ULa2O6 (uranium lanthanum oxide) [#164], (11-20)-oriented surface, thickness t = 7.8 Å
functional: HSE06
calculated E_g^dir: 3.245 eV

LaBS3(100) [#11], thickness t = 20.1 Å
functional: PBEsol
calculated E_g^dir: 1.311 eV
experiment: bulk LaBS3 (Pna21): band gap 3.18 eV

ordered Ga0.4Al0.6P(100) [#5], thickness t = 12.9 Å
functional: HSE06
calculated E_g^dir: 1.630 eV

CuGa2AsTe2, thin (100)-oriented layer, slab thickness of about 10 Å, indexed in the ordered cell, As atoms nearest the surface replaced with Sb
functional: HISS
calculated E_g^dir: 0.609 eV